Calculated properties

r2SCAN+U predicts that trigonal La3Cu2InO9 (P-3c1) has a cell volume per atom of 12.4 Å³ per atom.

r²SCAN predicts that monoclinic Mn3PtS6 (C2/m) has a cell volume per atom of 18.8 Å³ per atom.

r2SCAN+rVV10 predicts that cubic MgV2S4 (Fd-3m) has a cell volume per atom of 19.0 Å³ per atom.

r²SCAN gives rhombohedral CoTcO3 (R-3) a cell volume per atom of 10.5 Å³ per atom.

r²SCAN predicts that monoclinic Al4O5 (P2_1) has a cell volume per atom of 9.8 Å³ per atom.

r2SCAN+U gives monoclinic MnO (P2_1/c) a cell volume per atom of 13.9 Å³ per atom. When MnO (Fm-3m) is measured, the volume is 10.96 Å³/atom (diffraction).

r²SCAN gives monoclinic YIrB (P2_1/c) a cell volume per atom of 17.3 Å³ per atom.

r²SCAN predicts that hexagonal ordered Ba1.5Sr0.5CuSe2 (P6_322) has a cell volume per atom of 29.2 Å³ per atom.

r²SCAN predicts that tetragonal Y3HfPt4PbBi3 (P-4m2) has a cell volume per atom of 24.4 Å³ per atom.

r2SCAN+U predicts that NaCuO2 (R-3m) has a cell volume per atom of 10.0 Å³ per atom. Measurements on NaCuO2 (C2/m) find a volume of 11.45 Å³/atom (diffraction).

r2SCAN+D4 gives beta-TeO2 a cell volume per atom of 15.4 Å³ per atom. Measurements on TeO2 (Pbca) find a volume of 15.36 Å³/atom (diffraction).

r²SCAN predicts that orthorhombic ScPtSi (Pnma) has a cell volume per atom of 16.6 Å³ per atom.

r²SCAN predicts that monoclinic CaScAlSiO6 (P2_1/c) has a cell volume per atom of 11.7 Å³ per atom.

r²SCAN predicts that cubic Li2NiSn (F-43m) has a cell volume per atom of 14.4 Å³ per atom.

r2SCAN+rVV10 predicts that monoclinic Ir2SiO7 (C2/c) has a cell volume per atom of 9.5 Å³ per atom.

r2SCAN+U gives FeF3 (P63/mmc) a cell volume per atom of 16.2 Å³ per atom. In experiments on FeF3 (R-3c), the volume is 12.98 Å³/atom (diffraction).